Calculated properties

Calculations on GaAl3N4 (Pm) with PBEsol+D3(BJ) (remark: doubtful: it includes the strain energy of another functional's geometry) yield a ΔHf of -1.27 eV per atom. Calculations on a two-dimensional crystal of BiSb3Se3Te3 with PBEsol+D3(BJ) (remark: doubtful) yield a conduction band minimum below the vacuum level of 4.25 eV. Calculations on the (11-20) surface of Y2C electride (R-3m) (5.4 Å film) with DFT (r2SCAN) yield a density of states N(E) averaged over approximately EF ± 0.2 eV of 0.895 states/eV per atom. With DFT-PBE, we obtain for the (11-20) surface of GaAlNAs (R3m) (5.4 Å film) a VBM depth below vacuum of 5.02 eV. Calculations on a (010)-oriented surface of Bi3SbSe2Te4 (Cm) (4.3 Å thick film) with DFT-PBE yield a VBM depth below vacuum of 4.44 eV. Calculations on a (001)-oriented surface of W2MoSiGe5 (C2) (13.5 Å thick film) with revTPSS (remark: doubtful: it includes the strain energy of another functional's geometry) yield a surface formation energy of 1.55 J/m². With DFT (r2SCAN), we obtain for NbTaV2Se8 (P-1) an average distance between Ta and its 6 nearest neighbours of 2.552 Å. Experimentally, NaYbS2 (R-3m) has a band gap of 2.7 eV (optical absorption). Calculations on NaYbS2 (R-3m) with DFT-PBE (remark: doubtful; 4f levels left out) yield a calculated band gap Eg of 2.38 eV. With MACE-MPA-0 (machine-learned potential), we obtain for Ge3CSi4O16 (C2) a G_VRH of 37.26 GPa, a Young's modulus E in the Hill approximation of 77.66 GPa, a frequency of the highest optical mode at Γ in the computed cell of 1100 cm^-1 and a GeSiO4–CSiO4 mixing energy (C2221 endmembers as reference) of 19.29 meV atom⁻¹. With DFT-PBEsol, we obtain for a neutral Ru(Nb) center in NbRu3Al2 (Cmmm) (supercell size: 24 atoms) a density of states N(E) averaged over approximately EF ± 0.4 eV of 0.582 states/eV per atom. Calculations on GeSiO4 (Cmmm) with HSE06@PBE yield a calculated smallest direct gap of 5.062 eV. With DFT-PBEsol, we obtain for a (001)-oriented surface of tetragonal GeO2 (5.8 Å thick film) (remark: doubtful) a surface formation energy of 1.48 J/m².